Computed values

Q: What does HSE give for the point defect Co_Ir in rhombohedral IrTe6Br3 (space group No. 167) (on 1 of 4 sublattice sites)?
A: The calculated largest spacing between adjacent energy levels near the Fermi level is 1.650 eV and the calculated E_LUMO − E_HOMO is 1.650 eV.

Q: What does HSE give for the point defect Al_In in tetragonal CuInCl4 (space group No. 82) (12.5% Al-doped)?
A: The calculated largest spacing between adjacent energy levels near the Fermi level is 3.023 eV and the calculated E_LUMO − E_HOMO is 3.023 eV.

Q: What does MS1 give for Te substituting for Se (site 2 of 4) in In3Ga5Se4S4 (space group P3m1) (1 in 12)?
A: The calculated largest spacing between adjacent energy levels near the Fermi level is 0.978 eV and the calculated E_LUMO − E_HOMO is 0.978 eV.

In the lab, undoped Gd2Ti2O7 (cubic pyrochlore, Fd-3m) shows a band gap of 3.5 eV.
Q: What does HSE give for Sc substituting for Ti in Gd2Ti2O7 (space group Fd-3m) (1 in 8) (remark: doubtful: the k-mesh, or the interpolation on it, may be too coarse)?
A: The calculated largest spacing between adjacent energy levels near the Fermi level is 4.138 eV and the calculated E_LUMO − E_HOMO is 0.000 eV.

Task: estimate the r²SCANh result for Be substituting for B in Eu3B2O6 (space group R-3c) (1 in 8).
Answer: calculated largest spacing between adjacent energy levels near the Fermi level 1.521 eV, calculated E_LUMO − E_HOMO 0.237 eV, net spin magnetisation per cell 83 Bohr magnetons and largest atomic spin magnetic moment 6.791 Bohr magnetons

Task: estimate the DSH result for the point defect S_Se (site 1 of 4) in rhombohedral Zn3Al2Se6 (space group No. 146) (on 1 of 24 sublattice sites).
Answer: calculated largest spacing between adjacent energy levels near the Fermi level 3.463 eV and calculated E_LUMO − E_HOMO 3.463 eV

Q: What does optB86b-vdW give for a neutral Y vacancy in Y2Sc4AlN7 (space group R-3m) (42-atom cell)?
A: The calculated largest spacing between adjacent energy levels near the Fermi level is 0.497 eV and the calculated E_LUMO − E_HOMO is 0.000 eV.

Experimentally, In2S3 (I41/amd) has a band gap of 2.12 eV (powder, optical characterisation).
Q: What does HSE give for In2S3 (space group R-3c)?
A: The calculated largest spacing between adjacent energy levels near the Fermi level is 1.453 eV and the calculated E_LUMO − E_HOMO is 1.453 eV.

Q: What does HSE give for the neutral point defect Na_i in tetragonal K2NaLiTe2 (space group No. 115) (simulation box of 24 atoms)?
A: The calculated largest spacing between adjacent energy levels near the Fermi level is 2.757 eV and the calculated E_LUMO − E_HOMO is 0.000 eV.

Task: estimate the GGA-PBEsol result for a neutral F vacancy (site 2 of 2) in CsRb2BiF6 (space group R3) (40-atom cell).
Answer: calculated largest spacing between adjacent energy levels near the Fermi level 2.864 eV and calculated E_LUMO − E_HOMO 0.737 eV

Task: estimate the r²SCAN+rVV10 result for trigonal LaCrP2O8 (space group No. 147).
Answer: calculated largest spacing between adjacent energy levels near the Fermi level 3.475 eV and calculated E_LUMO − E_HOMO 3.475 eV

Task: estimate the HSE result for a neutral S vacancy (next to 2 Cd and 2 Zn) in CdZn3STe3 (space group Pm) (32-atom cell).
Answer: calculated largest spacing between adjacent energy levels near the Fermi level 1.529 eV and calculated E_LUMO − E_HOMO 1.529 eV